Simulation summary

r2SCAN meta-GGA gives Sr$_{4}$Al$_{7}$Ge$_{16}$ (space group P$\bar{4}$3n, cubic) a frequency of the lowest-lying optical mode of 27 cm⁻¹, a highest zone-centre vibrational wavenumber excluding the longitudinal-optical (LO) shift of 360 cm⁻¹ and a Sr vibrational wavenumber (in phase with its own images) of 58 cm⁻¹.

r2SCAN+U predicts that Ba$_{10}$AgAuV$_{6}$O$_{24}$ (space group P$\bar{3}$, trigonal) has a bulk modulus of 58 GPa.

r2SCAN+rVV10 gives bromellite (beryllium oxide) a bulk modulus of 228 GPa. Experiment gives it a bulk modulus of 224 GPa (polycrystal, 293 K).

r2SCAN meta-GGA gives RbDyP$_{2}$O$_{7}$ (space group P2$_{1}$/c, monoclinic) a D$_{calc}$ of 3.94 g/cm³ and an energy relative to competing phases of 6 meV/atom.

HSE06 hybrid DFT gives SrLaYSe4 (space group I212121) a computed smallest direct gap of 2.59 eV, a D$_{calc}$ of 5.75 g/cm³ and an energy relative to competing phases of 46 meV/atom.

HSE06 hybrid DFT gives tantalum dioxyfluoride (TaO$_{2}$F) (space group P3$_{1}$21, trigonal) a computed smallest direct gap of 4.82 eV and a computed E$_{g}$^SOC of 4.56 eV. In the lab, TaO2F (Pm-3m) shows an optical gap of 4.1 eV (powder, diffuse reflectance). In the lab, TaO2F (perovskite-type with empty A site, Pm-3m) shows a band gap of 4.1 eV (powder, diffuse reflectance).

a model fitted to full electron-phonon transport (PBEsol, on bands fitted to HSE06's) gives CsPrMgCd$_{2}$S$_{5}$ (space group P3m1, trigonal) (carriers: electrons) a maximum n-type power factor (direction-averaged, from a model fitted to full matrix elements) of 2.3 μW/(cm K²).

r2SCAN+U with independent particles and r2SCAN+U's gap, at long wavelengths gives Ba2CuTeO6 (space group #12) a long-wavelength birefringence in the independent-particle approximation of 0.107 and a n(0) (IPA) of 2.09.

r2SCAN meta-GGA predicts that MgSnAsP (space group Pna21) has a magnetic moment of 0.0 Bohr magnetons per atom.

r2SCAN, from the optical spectrum predicts that Ba4PbBi3O12 (space group R-3) has a free-carrier plasma energy of 2.37 eV.

r2SCAN meta-GGA gives Li$_{2}$BeTe$_{2}$ (2 1 3) (space group I$\bar{4}$2d, tetragonal) a surface formation energy of 0.4 J/m^2.

r2SCAN meta-GGA predicts that the (1 0 $\bar{2}$) surface of mercurous molybdate (Hg$_{2}$MoO$_{4}$) (space group P2/c, monoclinic) has a surface formation energy of 0.2 J/m^2.

Boltzmann equation in the hybrid HSE06 predicts that CoSc$_{3}$O$_{6}$ (space group R$\bar{3}$, rhombohedral) (temperature: 300) has an average κ$_{L}$ at 300 K (HSE06, BTE) of 20.69 W/mK, a lattice thermal conductivity along the least conductive direction at 300 K (BTE, HSE06) of 19.09 W/mK, a ratio of maximum to minimum directional lattice thermal conductivity at 300 K from the Boltzmann transport equation with HSE06 of 1.13, a phonon ⟨Γ/ω⟩ at 300 K (HSE06, BTE) of 0.86 % and a HSE06 BTE fraction of phonon thermal conductivity arising from intermode tunneling at 300 K of 3.08 %.

r2SCAN meta-GGA predicts that SrIn$_{2}$As$_{2}$ (space group P6$_{3}$/mmc, hexagonal) has a shear modulus of 33 GPa and a tensile modulus of 81 GPa.

r2SCAN meta-GGA gives ZnBeS$_{2}$ (space group R3m, rhombohedral) a formation enthalpy of -1.1 eV/atom.

r2SCAN meta-GGA predicts that Pt$_{3}$SeS$_{2}$ (space group P4$_{2}$/mmc, tetragonal) has a bulk modulus of 135 GPa.